Computed values

Ga$_2$AlN$_2$P (space group P3m1), under biaxial strain of -1% in the (11$\bar{2}$0) plane; PET-OMAD-S (machine-learned potential); average volume per atom 13.5 Å³ per atom
MgAu$_2$Al (space group P4/mmm); HSE06 hybrid DFT; ΔE$_f$ -0.47 eV/atom
Sr$_2$Mg$_2$Pd$_2$SnGe$_3$ (space group C2); HISS; average volume per atom 21.8 Å³ per atom
Ba3In2As2P2 (space group C2); r2SCAN meta-GGA; mean P–neighbor distance (2 nearest neighbors) 2.614 angstrom; mean As–neighbor distance (2 nearest neighbors) 2.693 angstrom
HgMgZnS3 (space group Cm); MACE-MPA-0 (machine-learned potential); transverse sound velocity v$_t$ of the polycrystalline aggregate 2.093 km s⁻¹; θ$_D$ from the mean sound velocity 244.7 K
RuAg4 (space group R-3m); DFT (PBEsol); ΔE$_f$ 0.25 eV/atom
TaV (space group P4/nmm), 2/2 superlattice; r2SCAN meta-GGA (remark: doubtful); ρ$_{ph}$(300 K) in the ab plane 34.68 micro-ohm cm; ρ$_{ph}$(300 K) along c 45.92 micro-ohm cm; electron-phonon coupling constant λ 1.619; electronic MFP λ$_e$ (T = 300 K) 1.420 nm; vs measured: Ta0.5V0.5 (alloy, Im-3m): electron–phonon coupling constant 0.558 (by McMillan's formula, McMillan formula)
TiVW (space group P3m1); TM; average volume per atom 15.2 Å³ per atom
BN (space group P$\bar{6}$m2), uniaxially strained by -3% along [1$\bar{1}$00]; HSE06 hybrid DFT; calculated direct band gap 5.895 eV; vs measured: BN (hexagonal (layered), P63/mmc): smallest direct gap 6.42 eV (film, 300 K, photocurrent excitation spectroscopy)
W$_6$AlSi (space group Pm$\bar{3}$); HSE06 hybrid DFT; lowest optical-branch frequency at the BZ center (negative for an imaginary mode) 121.6 1/cm
Hf$_2$TiRh$_9$ (space group P$\bar{3}$m1); DFT (PBEsol); density of states within about 0.4 eV of the Fermi energy 0.905 states/eV per atom; VRH shear modulus G 132.1 GPa; VRH-averaged elastic modulus E 337.0 GPa; c$_{11}$ 454.0 GPa; c$_{12}$ 162.8 GPa; c$_{13}$ 134.2 GPa
SrMg$_2$InSn (space group I4mm); optB88-vdW (remark: doubtful: it includes the strain energy of another functional's geometry); ΔE$_f$ -0.40 eV/atom
Al$_2$TeSe (space group R3m); HSEsol; calculated direct band gap 1.981 eV
Ca$_2$OS (space group R$\bar{3}$m); PBEsol on HSE06 bands+SOC; μ$_n$ (directional avg., T = 300 K) 66.31 cm²/(V s); μ$_n$ (⊥ c, T = 300 K) 67.35 cm²/(V s); μ$_n$ (∥ c, T = 300 K) 64.23 cm²/(V s)
KPS$_2$ (space group P$\bar{3}$m1); revPBE0; calculated bandgap energy 1.64 eV
ReNCl$_4$ (space group I4), at 2 GPa; HISS; calculated bandgap energy 2.19 eV
TaV2S5Se (space group P3m1); rVV10; ΔE$_f$ -0.98 eV/atom
BaSrPd$_2$Ag (space group C2); HSE06 hybrid DFT; calculated bandgap energy 0.00 eV
MnZn$_3$Se$_4$ (space group P$\bar{4}$2m); r²SCAN+rVV10; net spin moment 0.00 μ_B/atom
Zn$_3$Se$_2$Te (space group P3m1); MS-B86bl; average volume per atom 25.1 Å³ per atom
TiPt$_2$Al (space group Fm$\bar{3}$m); HSE06 hybrid DFT; density of states within about 0.2 eV of the Fermi energy 0.584 states/eV per atom; avg. Fermi velocity v$_F$ 5.381 10⁵ m/s
Ta$_5$Pd$_2$ (space group I4/mmm); LAK; density of states within about 0.2 eV of the Fermi energy 0.786 states/eV per atom
NiB (space group Cmcm); BEEF-vdW (remark: without LO-TO splitting); ω$_{max}$(Γ) 794 1/cm
InBiO$_4$ (space group Cmmm); mBJ; average electron effective mass 0.20 m_0